[r²SCAN] ordered GaTe0.5Se0.5 (space group #186), 2D sheet, 3-layer stack: computed band gap = 1.04 eV; vs observed: GaTe0.5Se0.5 (alloy, monoclinic, C2/m): band gap 1.8 eV (nanostructure, photoluminescence)
[r2SCAN+SOC] SnAgAu6 (space group #187), neutral H_i, 24 atoms per supercell, pure elements as reference (remark: doubtful: it includes the strain energy of another functional's geometry): ΔEf = 0.87 eV
[r²SCAN] Ni4Pd, (110)-oriented slab, thickness ≈ 8 Å, indexed as {210} in the underlying cubic cell, Pt substituted for the outermost Ni: magnetization M = 0.64 μB per atom
[DD-PBE0] Mg5Ni3O8 (space group R-3m): computed largest energy gap near the Fermi level = 4.868 eV, computed ε(lowest unoccupied) − ε(highest occupied) = 4.868 eV, maximum site-projected spin moment = 1.676 Bohr magnetons
[r²SCAN] Zn3AgBa2Sb4 (space group #21): DOS near EF (about ±0.4 eV) = 0.237 states/eV per atom
[r2SCAN+rVV10] PtFr2H4 (space group #139), neutral V_Fr, 28-site supercell: net magnetic moment of the simulation cell (spin only) = 1 Bohr magnetons, maximum site-projected spin moment = 0.104 Bohr magnetons
[PBEsol] In2ZnBa5 (space group #55): bulk modulus B0 = 19 GPa
[rev-vdW-DF2] SrKSb (space group #194), (11-20) slab, 11.5 Å thin film: VBM depth below vacuum = 2.99 eV
[LDA] MoCu2Br6 (space group #148), 2D sheet, 2-layer stack: computed band gap = 0.00 eV
[r²SCAN] MoW2TaP4 (space group #187), (11-20) slab, 8.1 Å thin film: specific surface energy = 2.60 J m-2
[LDA] NbC (space group #187): DOS near EF (about ±0.4 eV) = 0.769 states/eV per atom
[HSE06+D3(BJ)] Bi4Sb2SeTe8 (space group P3m1): computed largest energy gap near the Fermi level = 0.615 eV, computed ε(lowest unoccupied) − ε(highest occupied) = 0.615 eV
[AM05] WSrO4 (space group #15), Ga_W, 1/4 substitution (remark: doubtful: it includes the strain energy of another functional's geometry): substitution energy = 9.16 eV
[HSEsol] NbTaN (space group #164), W_Nb, 1/8 substitution: DOS near EF (about ±0.4 eV) = 0.333 states/eV per atom
[r²SCAN] Zr4CS (space group #10): bulk modulus B0 = 125 GPa
[r²SCAN] Be6NiO8 (space group Fm-3m): Poisson's ratio (Voigt–Reuss–Hill average) = 0.251, aggregate compressional wave velocity VP = 10.06 km s⁻¹, polycrystalline shear wave velocity = 5.802 km s⁻¹, Debye temperature from elastic constants = 1020 K